Within PBEsol, orthorhombic ReMoS2Te2 [Imm2] (remark: doubtful: the average over energy may be far from the value at the Fermi level itself, and can even change the other way) is found to have a density of states within about 0.4 eV of the Fermi energy of 0.397 states/eV per atom.

monoclinic TaYSe6 [Pm] was studied in PBE, where its density of states within about 0.4 eV of the Fermi energy equals 0.274 states/eV per atom.

Within HSE06, trigonal GaIn2N3 [P3m1] is found to have a calculated widest gap in the density of states around EF of 0.910 eV and a calculated E_LUMO − E_HOMO of 0.910 eV.

Within PW91, the face-centered cubic rhodium metal (111) surface (10.9 Å thick layer) is found to have a WF of 5.2 eV. Experiment gives it a work function of 5.46 eV (single crystal, (111) face, recommended value from a review of measurements).

HfSnSSe3 [P3m1] was studied in HSE06@PBE, where its calculated widest gap in the density of states around EF equals 1.005 eV and its calculated E_LUMO − E_HOMO equals 1.005 eV.

Within MACE-MPA-0 (machine-learned potential), a neutral O vacancy (site 3 of 4) in SnGeSi2O8 [C2] (24-atom cell, from the pure elements) is found to have a ΔEf of 4.1 eV.

Cl replacing S (site 2 of 4) in a sheet of Sn3S4Se2 (on 1 of 12 sublattice sites) was studied in PBEsol, where its a equals 3.733 Å, its cell length b equals 19.20 Å, its thickness d from the bottommost to the topmost atom equals 3.183 Å, its average nearest-neighbor distance at the 3-coordinate dopant site equals 2.771 Å and its ΔA_atom/A_atom equals 0.708 %.

Within PBEsol, tetragonal V2CN [P4/mmm] is found to have a density of states within about 0.2 eV of the Fermi energy of 0.663 states/eV per atom and an average electron speed at the Fermi level of 4.497 10⁵ m/s.